Simulation summary

Formula  Space group  System  Method  Calculated smallest valence-to-conduction band gap at the same k-point [eV]  measured
TiSiO4(1 0 0)  Cmmm, No. 65  6.2 Å film  DFT-PBE  3.425  -
BiSbTe3  R3m, No. 160  2D sheet, 1 layer  PBE+D3(BJ)  1.041  -
ordered Sc0.8In0.2N  C2/m, No. 12  -  B3LYP+D3(BJ)  2.812  -
ordered GaTe0.5Se0.5  P-3m1, No. 164  2D sheet, 2 layers  DFT (LDA)  0.996  GaTe0.5Se0.5 (alloy, monoclinic, C2/m): band gap = 1.8 eV (nanostructure, photoluminescence)
Cd2HgSeTe2(11-20)  P3m1, No. 156  6.7 Å film  HSEsol  1.942  -
ordered InP0.5As0.5  P3m1, No. 156  -  HSE03  0.518  -
ordered Sc0.8Al0.2N(1 1 0)  C2/m, No. 12  8.8 Å film  WC  0.847  -
ordered W0.5Mo0.5Se0.5Te1.5  Pm, No. 6  2D sheet, 1 layer  rev-vdW-DF2  1.136  -
Zr2TiSnN4Cl4  Fmm2, No. 42  2D sheet, 2 layers  DFT (LDA)  1.226  -
Ge2TeSe  Pmc21  -  DFT (LDA)  0.426  -
SiO2  Cc  -  DFT (LDA)  5.527  SiO2 (P42/mnm): optical gap = 8.75 eV (single crystal, 290 K, optical absorption threshold)
CdHgSSe  R3m  (11-20) surface, 8.6 Å film  PBE+D3  1.092  -